Computed values

Calculations on the (100) MoRuNi surface (space group #12) (9.3-Å-thick slab) with r2SCAN+rVV10 yield a near-Fermi-level density of states (DOS, window half-width ≈ 0.2 eV) of 0.938 states/eV per atom. With PBE, we obtain for the (110) rock-salt NiH surface (5.3-Å-thick slab) a film thickness measured between the outermost atomic centers of 3.857 angstrom and a smallest interatomic separation of 1.702 angstrom. With PBE+D3, we obtain for the (11-20) Zn$_{4}$S$_{3}$Se surface (space group #156) (9.5-Å-thick slab) (remark: doubtful: it includes the strain energy of another functional's geometry) a surface energy γ of 0.61 J m-2. Calculations on NaInO2 (space group R-3m) with LDA yield an atomic volume of 12.0 A^3/atom. Calculations on ScGa$_{3}$O$_{6}$ (space group #146) with SevenNet-0 (machine-learned potential) yield a compression modulus of 190 GPa. With PBEsol, we obtain for the (010) Ta$_{3}$CN$_{2}$ surface (space group #38) (4.5-Å-thick slab) a surface energy γ of 3.87 J m-2. Calculations on a sheet of rhombohedral BiI3 (space group R-3) (3 layers) with PBE+D3(BJ) yield a conduction band minimum below the vacuum level of 3.94 eV. With PBEsol, we obtain for hcp Zn (remark: doubtful) a c lattice constant of 4.825 angstrom. As measured, it has a = 2.66, c = 4.96 Å (hcp). With PET-OMat-S (machine-learned potential), we obtain for Fe$_{2}$Ni$_{3}$ (space group #12) a Hill-averaged shear modulus G$_{H}$ of 74.00 GPa, a Hill-averaged Young's modulus of 191.9 GPa, a ν (Hill average) of 0.297, a polycrystalline longitudinal sound velocity of 5.463 km s⁻¹, a transverse acoustic velocity v$_{T}$ in polycrystalline form of 2.936 km s⁻¹ and a Debye temperature from elastic wave velocities of 437.1 K. With PBE, we obtain for the (100) Ga$_{3}$Al$_{2}$As$_{3}$Sb$_{2}$ surface (space group #119) (4.2-Å-thick slab) a surface energy γ of 0.43 J m-2. Calculations on a two-dimensional structure of Bi$_{2}$Sb$_{2}$S$_{3}$Te$_{3}$ (space group #8) (2L) with HSE06@PBE yield a valence band maximum below the vacuum level of 5.20 eV. With PBEsol, we obtain for rutile NiF$_{2}$ (space group #136) a maximum site-projected spin moment of 1.562 Bohr magnetons. Experimentally, NiF2 (P42/mnm) has an ordered moment of 2 μB (tetragonal, for Ni, 23 K). Calculations on the (100) Ni$_{2}$GaSb surface (space group #31) (3.7-Å-thick slab) with PBEsol yield a work function φ of 4.51 eV. Calculations on Al$_{\mathrm{Si}}$ in orthorhombic SiSe$_{2}$ (doped with 8.33% aluminum and biaxially strained by +1% in the (100) plane) with HSE06 yield a calculated energy separation between the highest filled and lowest empty states of 0.000 eV. Calculations on LaYB6C6 (space group R3m) with optB88-vdW (remark: doubtful: it includes the strain energy of another functional's geometry) yield a heat of formation of -0.15 eV/atom. Calculations on the (11-20) surface of MgZnO2 (space group R-3m) (7.6 Å film) with LDA yield a conduction band minimum below the vacuum level of 4.59 eV. Calculations on the (110) ScAg$_{2}$Al surface (space group #225) (4.6-Å-thick slab) with PBE yield a work function φ of 3.46 eV. With LDA, we obtain for N$_{\mathrm{C}}$ in B1 NbC (doped with 12.5% nitrogen) a near-Fermi-level density of states (DOS, window half-width ≈ 0.4 eV) of 0.333 states/eV per atom. With vdW-DF-C09, we obtain for the (100) Si$_{2}$CGe surface (space group #31) (12.4-Å-thick slab) (remark: doubtful: it includes the strain energy of another functional's geometry) a surface energy γ of 1.59 J m-2. With r2SCAN, we obtain for KO$_{3}$Cl phase II an atomic volume of 16.2 A^3/atom. In the lab, KO3Cl (P21/m) shows a volume of 17.05 Å³/atom (diffraction). Calculations on the (001) beta-FeB surface (space group #62) (9.9-Å-thick slab) with rev-vdW-DF2 yield a calculated electronic band gap of 0.00 eV. In experiments on bulk FeB (Pnma), the band gap is 0 eV (a metal, no gap). With HSE06@PBE, we obtain for the (0001) alpha-Al$_{2}$O$_{3}$ surface (4.4-Å-thick slab) a calculated electronic band gap of 5.04 eV. In experiments on bulk Al2O3 (α (corundum), R-3c), the band gap is 9.0 eV (approximate value). Calculations on Pb2SnSiCl12 (space group C2) with PBE+D3(BJ) (remark: doubtful) yield a directionally averaged hole effective mass (harmonic mean) of 3.524 mₑ. Calculations on monoclinic InGaO$_{3}$ (space group #12) with PBEsol yield a smallest interatomic separation of 1.829 angstrom. Calculations on Bi$_{\mathrm{Zr}}$ in HfZrSnS$_{6}$ (space group #156) (site fraction 1/4) with PBE (remark: doubtful: it includes the strain energy of another functional's geometry) yield an energy of substitution of 5.45 eV. With MACE-MPA-0 (machine-learned potential), we obtain for Au$_{\mathrm{Be}}$ in BeTeO$_{4}$ (space group #82) (site fraction 1/5) an energy of substitution of 6.13 eV. Calculations on Na$_{3}$LiH$_{4}$ (space group #221) with PET-MAD-S 1.6+D3(BJ) (machine-learned potential) yield a Debye temperature from elastic wave velocities of 616.1 K. Calculations on Na$_{3}$Cl$_{2}$I (space group #164) with PBEsol0 yield a calculated widest DOS gap near the Fermi level E$_{F}$ of 4.617 eV and a calculated energy separation between the highest filled and lowest empty states of 4.617 eV. Calculations on NbW$_{3}$S$_{3}$Se$_{5}$ (space group #6) with GFN1-xTB (tight binding) yield an atomic volume of 17.8 A^3/atom. With PBE+D3(BJ), we obtain for TaNbS4 (space group Cm) a unit cell dimension a of 12.00 angstrom, a cell length b of 3.298 angstrom, a c lattice constant of 5.726 angstrom, a theoretical density of 5.971 g/cm3, a mean nearest-neighbor separation of 2.459 angstrom and a β angle of the conventional unit cell of 99.30 °. With MACE-MPA-0 (machine-learned potential), we obtain for neutral V$_{\mathrm{Hf}}$ (site 1 of 2) in Ba$_{2}$SrHf$_{3}$O$_{9}$ (space group #10) (supercell size: 30 atoms, reference: pure elements) a formation energy E$_{f}$ of 16.71 eV. With PBE+D3, we obtain for the (11-20) ZnGeN$_{2}$ surface (space group #160) (6.4-Å-thick slab) a conduction band minimum below the vacuum level of 4.66 eV.